Calculated properties

TPSS predicts that B1 InN (at p = 12 GPa) has a volume of 12.1 Å³/atom. In experiments on InN (P63mc) at ambient pressure, the volume is 15.39 Å³/atom (diffraction). revPBE gives a sheet of InAsS4 (+2% biaxial strain in its plane) a work function of 6.18 eV. PBEsol gives Cu2InAlO4 [C2/m, No. 12] a volume of 11.8 Å³/atom. PBEsol gives Mo5B6 [Cmmm] (+3% biaxial strain in the (010) plane) a density of states within about 0.4 eV of the Fermi level of 0.445 states/eV per atom, an energy relative to the unstrained cell of 31.18 meV/atom and a mean in-plane stress, positive in tension of 16.21 GPa. PBE gives Ag3CuIn8 [C222] (-1.5% biaxial strain in the (001) plane) (remark: doubtful) a density of states within about 0.4 eV of the Fermi level of 0.335 states/eV per atom and an energy relative to the unstrained cell of 4.520 meV/atom. LDA predicts that ScGaAlInO6 [R3, No. 146] has a lowest optical phonon at the zone centre (negative if imaginary) of 153.4 cm⁻¹. revTPSS gives ordered Ga0.2Al0.8P [Imm2, No. 44] (at p = 0.5 GPa) a volume of 20.4 Å³/atom. rev-vdW-DF2 predicts that AlB2N3 [Cmcm, No. 63] has a lattice constant a of 2.662 Å, a lattice constant b of 14.41 Å, a lattice constant c of 6.664 Å, a density of 2.355 g/cm³ and a mean distance to the nearest neighbour of 1.501 Å. PBEsol gives NbMoO5 [Amm2, No. 38] (-1% uniaxial strain parallel to [001]) a lattice constant a of 3.799 Å, a lattice constant b of 3.847 Å, a lattice constant c of 12.74 Å, a density of 4.794 g/cm³, a mean distance to the nearest neighbour of 1.899 Å and a shortest distance from Mo to its first shell of neighbours of 1.900 Å. r2SCAN predicts that TiTaW6 [Pmmm, No. 47] (+0.8% (001) biaxial strain) has a volume of 16.3 Å³/atom. LDA predicts that a 2D form of Pb3SO6 has an electron affinity of 3.46 eV. HSE06@PBE gives TaIrS4 [Pmn21, No. 31] (+1.6% biaxial (001) strain at constant perpendicular cell length) a calculated band gap of 1.13 eV. PBEsol predicts that Sc2Ga2Al3N7 [Cm, No. 8] (-3.6% (001) biaxial strain) has a volume of 9.1 Å³/atom. LDA gives LiAsSe2 [Cm, No. 8] a mean electron mass of 0.07 m_e. r2SCAN predicts that Fe2CrMoO8 [C2/m, No. 12] has a largest spin moment on one atom of 3.750 μB. PBE gives TiN [P63/mmc, No. 194] a volume of 9.6 Å³/atom. Experiment gives TiN (Fm-3m) a volume of 9.51 Å³/atom (diffraction). PBE gives Hg2Ca2AsSb [P4mm] a lattice constant a of 5.760 Å, a lattice constant c of 5.847 Å, a density of 5.805 g/cm³ and a mean distance to the nearest neighbour of 2.853 Å. r2SCAN predicts that Ge2ZrTiO8 [P2] has a shortest distance from Ge to its first shell of neighbours of 1.865 Å and a longest distance from Ge to its first shell of neighbours of 1.990 Å. PBEsol predicts that TiNb3CN3 [P4/mmm, No. 123] has an energy of formation of -1.23 eV/atom. rigid-ion Morse (force field) predicts that ordered Mg0.5Zn0.5O [Pmc21, No. 26] (+1% uniaxial strain parallel to [100]) has a volume of 11.9 Å³/atom. MACE-MPA-0 (machine-learned potential) predicts that Ag8O3S [P-42m, No. 111] (remark: doubtful: it relaxed to a cell whose proportions differ from the given one's by over 8%) has a shear modulus (Hill average) of 3.51 GPa, a Young's modulus (Hill average) of 10.33 GPa, an elastic constant C11 of 62.70 GPa, an elastic constant C12 of 56.43 GPa, an elastic constant C13 of 53.83 GPa and an elastic constant C33 of 57.87 GPa. PBE+D3 gives InAs (+2% (001) biaxial strain) (remark: without LO-TO splitting) a top optical phonon of 202 cm-1. In experiments on unstrained InAs (F-43m), the highest zone-centre phonon is 215 cm⁻¹ (polycrystal, far-infrared reflectivity). r2SCAN gives VTaO4 [Cmmm, No. 65] (+1% (100) biaxial strain) a density of states within about 0.2 eV of the Fermi level of 0.446 states/eV per atom, a spin polarisation near the Fermi level of 99.99 % and a largest spin moment on one atom of 1.851 μB. Stillinger-Weber (force field) gives Cd3HgZn2Te6 [Cm, No. 8] a lowest optical phonon at the zone centre (negative if imaginary) of 44.71 cm⁻¹. SevenNet-0 (machine-learned potential) gives MgGeZn2O4 [P-42m, No. 111] a volume of 13.5 Å³/atom. PBE+D3(BJ) predicts that CdTeMoO6 [P-421m] (-1.2% biaxial strain in the (001) plane) has a lattice constant a of 5.234 Å, a lattice constant c of 9.160 Å, a density of 5.717 g/cm³, a mean distance to the nearest neighbour of 1.876 Å, a shortest distance from Te to its first shell of neighbours of 1.917 Å and a longest distance from Te to its first shell of neighbours of 2.135 Å. In the lab, unstrained CdTeMoO6 (tetragonal, P-421m) shows a = 5.284 Å and a density of 5.682 g/cm³ (calculated from X-ray cell). rev-vdW-DF2 gives Pt3TeSe5 [P31m, No. 157] a lattice constant a of 6.644 Å, a lattice constant c of 5.039 Å, a density of 9.548 g/cm³, a mean distance to the nearest neighbour of 2.562 Å, a shortest distance from Se to its first shell of neighbours of 2.545 Å and a longest distance from Se to its first shell of neighbours of 2.565 Å. PBE predicts that ordered Ge0.5Si2.5N4 [Pm, No. 6] (-3.6% (001) biaxial strain) has a mean electron mass of 0.79 m_e. r²SCAN+rVV10 predicts that ZnO [P63/mmc, No. 194] (remark: doubtful: it includes the strain energy of another functional's geometry) has an energy of formation of -1.38 eV/atom. Measurements on ZnO (hexagonal, P63mc) find a formation enthalpy of -350.5 kJ/mol (298 K). rev-vdW-DF2 gives NbW2Mo3S6Se6 [P-62m, No. 189] a volume of 19.3 Å³/atom. rev-vdW-DF2 predicts that PbGeO2 [Cm, No. 8] (at p = 2 GPa) has a lattice constant a of 4.903 Å, a lattice constant b of 4.797 Å, a lattice constant c of 11.20 Å, a density of 7.870 g/cm³ and a mean distance to the nearest neighbour of 2.005 Å. PET-MAD-S 1.6 (machine-learned potential) gives ordered HfSi1.5Ge2.5 [I-4m2, No. 119] a lowest optical phonon at the zone centre (negative if imaginary) of -28.84 cm⁻¹.